First-principles data

Calculations on the (11$\bar{2}$0) face of rhombohedral SrPdF$_{6}$ (strontium palladium fluoride) [R$\bar{3}$m] (film 14.5 angstroms in thickness) with r2SCAN+rVV10 yield a surface energy γ of 0.38 J/m2.
Calculations on the (010) surface of cotunnite-type MnF2 [Pnma] (10.5 Å film) with HSEsol (remark: not the ground state; doubtful: it includes the strain energy of another functional's geometry) yield a surface energy γ of 0.28 J/m2.
Calculations on a (001) slab of Ge1 Ni3 Si2 (film thickness ca. 8 Å, Miller indices {101} in the underlying tetragonal lattice, Pd substitution at the outermost Ni positions) with HSE12s yield a calculated band-gap energy of 0.00 eV.
With MS-B86bl, we obtain for V$_{Hf}^{0}$ (next to 8 Zn) in orthorhombic Hf$_{4}$IrZn$_{3}$ intermetallic [Pmmm] (32 atoms per supercell, pure elements as reference) (remark: doubtful: it includes the strain energy of another functional's geometry) an E$_{form}$ of 1.37 eV.
Calculations on V$_{C}^{0}$ in monoclinic C1 Ge5 Si2 [Pm] (32 atoms per supercell, pure elements as reference) with DFT-PBEsol yield an E$_{form}$ of -1.06 eV.
Calculations on Ni$_{Pd}$ (next to 4 Ag and 8 Pd) in tetragonal Pd$_{6}$AuAg intermetallic [P4/mmm] (1 of 24 replaced) with DFT-PBEsol yield an energy of substitution of 0.41 eV.
With PET-MAD-S 1.6 (machine-learned potential), we obtain for a neutral Pd vacancy (site 3 of 3) in Y2Pd4GaSn3 [P-4m2] (30-atom cell, from the pure elements) an E$_{form}$ of 0.92 eV.
Calculations on La$_{Mo}$ in hexagonal MgMoN$_{2}$ (magnesium molybdenum nitride) [P6$_{3}$/mmc] (1 of 8 replaced) with r2SCAN+rVV10 yield a largest atomic spin magnetic moment of 0.146 μB.
Calculations on La substituting for Y in M-YTaO4 [C2/c] (12.5% La) with revPBE0 yield a calculated width of the largest electronic gap close to E$_{F}$ of 6.554 eV and a calculated gap between the highest occupied and lowest unoccupied levels of 6.554 eV. Experiment gives undoped YTaO4 (C2/c) a band gap of 5.0 eV (transmittance).
With DFT-PBEsol, we obtain for Sn substituting for As in Cd3AsI3 [Pm] (1 in 4) a calculated width of the largest electronic gap close to E$_{F}$ of 0.206 eV and a calculated gap between the highest occupied and lowest unoccupied levels of 0.000 eV.
With DFT-PBEsol, we obtain for V$_{Se}^{0}$ in rhombohedral N1 S3 Se3 Y8 [R$\bar{3}$m] (30 atoms/cell) a N(E) within ~0.4 eV of E$_{F}$ of 0.429 states/eV per atom.
With DFT-PBEsol, we obtain for a neutral O vacancy (2-fold site) in SrBi2Al2O7 [R32] (48-atom cell) a calculated gap between the highest occupied and lowest unoccupied levels of 1.637 eV.
Calculations on monoclinic F4 Ge1 Si3 Sr4 [Pm] with DFT-PBEsol yield a hole effective mass m$_{h}$* harmonically averaged over directions of 1.092 m_e and a formation energy referenced to the R$\bar{3}$m phases of SrGeF and SrSiF of 2.705 meV atom⁻¹.
Calculations on a 2D sheet of orthorhombic ordered GeSe$_{0.5}$Te$_{0.5}$ [Pmc2$_{1}$] (2 layers thick) with hybrid DFT (HSE06) (remark: doubtful: the cells may differ in a second way, such as a distortion that only some of them made, so their differences needn't come from the stated change) yield a valence band maximum below the vacuum level of 4.34 eV.
With HISS, we obtain for the (11$\bar{2}$0) face of trigonal YAgSe$_{2}$ (yttrium silver selenide) [P$\bar{3}$m1] (film 8.0 angstroms in thickness) a calculated band-gap energy of 2.81 eV.
With DFT-PBEsol, we obtain for Cu2SnSSe2 [Cmc21] a lowest q = 0 optical phonon frequency ν$_{opt}$ (minus sign if imaginary) of 41.40 cm^-1.